Computed values

| Crystal | Space group | Case | Functional | Remark | Result | expt. |
|---|---|---|---|---|---|---|
| thallium arsenic selenide (Tl3AsSe3) | #160 | (10-10) plane strained biaxially by +2%, remaining dimensions unchanged | GGA-PBE | without LO-TO splitting | top zone-centre optical mode 230 cm-1 | - |
| Hf10CoBi4Sb | #97 | - | GGA-PBE | - | length of lattice vector a 11.21 Å; c-axis length 5.586 Å | - |
| Ti2Nb3N5 | R-3m | at 20 GPa | GGA-PBE | - | atomic volume 9.7 A^3/atom | - |
| GeSn3S5Se3 | #6 | - | MACE-MPA-0+D3(BJ) (machine-learned potential) | - | lowest q = 0 optical phonon frequency ν_opt (minus sign if imaginary) 26.53 cm-1 | - |
| B2 WMo | Pm-3m | at 6 GPa | EAM (force field) | - | atomic volume 15.6 A^3/atom | - |
| ZrPtS4 | #13 | pressure: 4 GPa | PBE+D3(BJ) | - | length of lattice vector a 5.384 Å; unit-cell edge length b 6.777 Å; c-axis length 6.070 Å; density 6.217 g/cm^3; average nearest-neighbour interatomic distance 2.429 Å; shortest S–neighbor distance in the first coordination shell 2.388 Å | - |
| tetragonal lithium indium oxide | - | -2% [001] uniaxial strain | DFT-LDA | - | calculated E_gap 2.15 eV | LiInO2 (I41/amd): optical gap = 4.0 eV (from a Tauc plot, at an unstated temperature, by diffuse reflectance, on a powder) |
| Ni2AgCu3 | #6 | - | GGA-PBE | - | mean density of states in a window of roughly ±0.2 eV centred on EF 0.622 states/eV per atom | - |
| BiAsSe2Te | - | sheet | HSE | doubtful | ionization energy 6.07 eV | - |
| calcite-type gallium borate | #167 | (10-10) plane strained biaxially by +2% | PET-MAD-S 1.6 (machine-learned potential) | - | strain energy 7.745 meV/atom; average in-plane normal stress (+ tensile, − compressive) 6.894 GPa | - |
| Ga4P3As | Amm2 | +1.5% uniaxial strain along [100] | GGA-PBEsol | - | longest P–X distance (X = first-shell neighbor) 2.389 Å; mean ε_trans -0.345 % | - |
| Rb2NiV2O7 | P21212 | - | PBE+U | - | atomic volume 18.7 A^3/atom | - |
| NbWS4 | - | sheet | MACE-MPA-0 (machine-learned potential) | without LO-TO splitting | top zone-centre optical mode 382 cm-1 | - |
| InAlPSb | #160 | - | PBE+D3(BJ) | - | atomic volume 27.1 A^3/atom | - |
| YLu3Ni4Sb4 | #215 | pressure: 6 GPa | HSE03 | - | calculated E_gap 0.29 eV | - |
| NiCoIn | P63/mmc | - | GGA-PBE | - | length of lattice vector a 4.342 Å; c-axis length 5.176 Å; density 9.136 g/cm^3; average nearest-neighbour interatomic distance 2.534 Å | - |
| MnFeCo | #107 | - | WC | - | calculated E_gap 0.00 eV | - |
| ordered Zr0.25Ti0.75O2 | #8 | +4.5% shear deformation between [001] and [010] | GGA-PBE | doubtful: the cells may differ in a second way, such as a distortion that only some of them made, so their differences needn't come from the stated change | average nearest-neighbour interatomic distance 1.929 Å; shortest Zr–neighbor distance in the first coordination shell 2.018 Å; longest Zr–X distance (X = first-shell neighbor) 2.190 Å | - |
| SrNbO2S | #123 | - | MACE-MPA-0 (machine-learned potential) | - | G_Hill 51.99 GPa; Hill Young's modulus EH 136.3 GPa; elastic modulus C11 280.3 GPa; elastic modulus C12 103.8 GPa; elastic modulus C13 47.11 GPa; elastic modulus C33 172.8 GPa | - |
| In4GaAs5 | Imm2 | - | PET-OMAD-S (machine-learned potential) | - | incompressibility 54 GPa | - |
| Bi2Sb2Se3Te3 | C2/m | - | MACE-MPA-0 (machine-learned potential) | - | E_form -0.28 eV per atom | - |
| Ta2WGe6 | C222 | -3% uniaxial strain along [100] | MACE-MPA-0 (machine-learned potential) | - | strain energy 13.53 meV/atom; uniaxial stress (+ tensile, − compressive) -9.358 GPa | - |
| Ti3MoSi3Ge | #25 | - | r²SCAN | - | longest Mo–X distance (X = first-shell neighbor) 2.914 Å | - |
| Ca3ZnO4 | #221 | - | MACE-MPA-0 (machine-learned potential) | - | Debye temperature from elastic constants 589.0 K | - |
| ordered In0.75Al0.25N | #6 | - | GGA-PBEsol | - | atomic volume 14.1 A^3/atom | - |
| ordered Cd0.5Zn0.5S | #160 | +3.38% shear deformation between [11-20] and [1-100] | HSE06@PBE | - | calculated direct band gap 2.140 eV | - |
| Pb2AsNbO6 | Pmm2 | - | r²SCAN | - | E_form -1.81 eV per atom | - |
| PbGe | #216 | (110) plane strained biaxially by +2.25%, remaining dimensions unchanged | GGA-PBE | - | average nearest-neighbour interatomic distance 2.817 Å; shortest Pb–neighbor distance in the first coordination shell 2.817 Å; longest Pb–X distance (X = first-shell neighbor) 2.834 Å | - |
| Bi3SbS6 | - | 2D slab | HSE | doubtful | ionization energy 6.47 eV | - |
| Sr2ZrRuO6 | #12 | +1% [100] uniaxial strain | GGA-PBE | - | atomic volume 13.3 A^3/atom | - |
| Sr3Mo2O9 | R-3c | - | PET-MAD-S 1.6 (machine-learned potential) | - | lowest q = 0 optical phonon frequency ν_opt (minus sign if imaginary) -94.65 cm-1 | - |
| Sr3ZrHfTiO9 | Amm2 | - | PET-OMat-S (machine-learned potential) | - | atomic volume 13.7 A^3/atom | - |